Simulation summary

compound	symmetry	case	method	remark	result	experiment
W2PtIr	Amm2, orthorhombic	-	r2SCAN+SOC	-	calculated band gap 0.0 eV	-
ordered Cd0.2Zn0.8Te	P3m1, trigonal	under biaxial strain of +1% in the (0001) plane	r2SCAN+rVV10	-	volume 30 Å³/atom	-
ordered BaTe0.2Se0.8	Immm, orthorhombic	-	SCAN+rVV10	doubtful: it includes the strain energy of another functional's geometry	formation energy -2.3 eV/atom	-
wurtzite boron phosphide	-	+1% [11-20] uniaxial strain	PET-OMat-S+D3(BJ) (machine-learned potential)	-	mean lattice thermal conductivity at 300 K 404.6 W/(m K); lattice thermal conductivity across the c axis at 300 K 425.5 W/(m K); lattice thermal conductivity along the c axis at 300 K 362.8 W/(m K); mean lattice thermal conductivity at 300 K with a single isotope of each element 442.6 W/(m K)	unstrained BP (F-43m): thermal conductivity = 490 W/(m K) (295 K, time-domain thermoreflectance), thermal conductivity = 350 W/(m K) (300 K); unstrained BP (cubic, F-43m): thermal conductivity = 500 W/(m K) (298 K)
Rb4H3Cl	Pm-3m	-	r2SCAN	-	bulk modulus 14 GPa	-
nickel monoaluminide	P6_3/mmc, hexagonal	-	BEEF-vdW	-	volume 14 Å³/atom	NiAl (Pm-3m): volume = 11.96 Å³/atom (diffraction)
Pb2Mg2STe2Se	Amm2, orthorhombic	-	HSE06	-	electron effective mass 0.17 m_e	-
Ir5Pt	P4/mmm, tetragonal	-	vdW-DF-cx	-	volume 14 Å³/atom	-
LiCdTeI	R3m	-	PBEsol	-	formation energy -0.8 eV/atom	-
RhAsS	Pmn2_1, orthorhombic	-	HSE06	-	calculated band gap 0.8 eV	RhAsS (phase not stated): band gap = 1.2 eV
Mo2Si	I4/mcm	+1.8% shear strain between [100] and [001]	PET-OMAD-S (machine-learned potential)	-	energy relative to the unstrained cell 1.920 meV/atom; shear stress 2.443 GPa	-
LiLa2RuO6	P2_1/c, monoclinic	-	HISS	not the ground state; doubtful: differences from other cells or methods may come from unequal k-meshes, smearings or other settings	largest spin moment on one atom 1.925 μB	ordered moment = 2.2 μB (powder, for Ru, neutron diffraction)
CaZn4Te5	I-4m2, tetragonal	-	LDA	without LO-TO splitting	highest zone-center phonon 255 cm-1	-
Zn6S2Te3Se	P1, triclinic	-	OFR2	doubtful: it includes the strain energy of another functional's geometry	energy of mixing from Zn3SSe2 and Zn3STe2 in the Cc structure 6.312 meV/atom	-
antifluorite lithia	-	+4.5% strain along the [111] axis, no transverse cell relaxation	PBEsol	-	hole mass (harmonic mean over directions) 1.382 m_e; energy relative to the unstrained cell 6.250 meV/atom; uniaxial stress, positive in tension 6.032 GPa	-
Sc3In3AlGaN8	P2/m, monoclinic	-	r2SCAN	-	volume 11 Å³/atom	-
MnGe2I6	C2/m, monoclinic	at the lattice parameters of MgGe2I6	rVV10	-	lowest optical phonon at the zone centre (negative if imaginary) 34.86 cm⁻¹	-
Cd2Sc3InO8	R-3m, rhombohedral	under biaxial strain of -2.4% in the (0001) plane	r2SCAN	-	static dielectric constant 13	-
Mg2Hf2AsP3	Pm	at 6 GPa	PBEsol	-	lowest optical phonon at the zone centre (negative if imaginary) 56.42 cm⁻¹	-
ZnSiBi2	I-42d, tetragonal	-	HSE06	doubtful: it includes the strain energy of another functional's geometry	formation energy 0.2 eV/atom	-
PtNO2F6	Cmmm, orthorhombic	at 1 GPa	rVV10	-	density of states within about 0.2 eV of the Fermi level 0.657 states/eV per atom; spin polarisation near the Fermi level -76.61 %; largest spin moment on one atom 0.403 μB	-
MgSc2Hf	P4/mmm, tetragonal	-	r2SCAN	without LO-TO splitting	highest zone-center phonon 248 cm-1	-
stannite Cu2CdSnS4	I-42m	-	r2SCAN	-	calculated smallest direct gap 0.314 eV	band gap = 1.38 eV
TaNi2Si2	I4/mmm, tetragonal	-	HISS	-	density of states within about 0.2 eV of the Fermi level 0.231 states/eV per atom	-
Ca3IrC4	C2/m, monoclinic	-	MACE-MPA-0 (machine-learned potential)	-	lowest optical phonon at the zone centre (negative if imaginary) 90.94 cm⁻¹	-
chalcopyrite magnesium germanium phosphide	-	-	HISS	-	calculated band gap 2.4 eV	MgGeP2 (sphalerite, F-43m): band gap = 2.0 eV
Sr2LaAl9	R-3m	-	PBEsol	-	bulk modulus 63 GPa	-
ditungsten boride	I4/mcm, tetragonal	+4.5% [100] uniaxial strain	r2SCAN	-	lowest optical phonon at the zone centre (negative if imaginary) -92.03 cm⁻¹	-
GaAl2P3	C222_1, orthorhombic	-	r2SCAN	-	bulk modulus 90 GPa	-
TaAu	Pmmn, orthorhombic	-	r2SCAN	-	volume 18 Å³/atom	-
aluminium niobate	Pnc2, orthorhombic	-	revPBE0	-	calculated smallest direct gap 5.803 eV	-
FeB-type hafnium monosilicide	-	at 7.5 GPa	r2SCAN	-	volume 16 Å³/atom	HfSi (Pnma) at ambient pressure: volume = 16.97 Å³/atom (diffraction)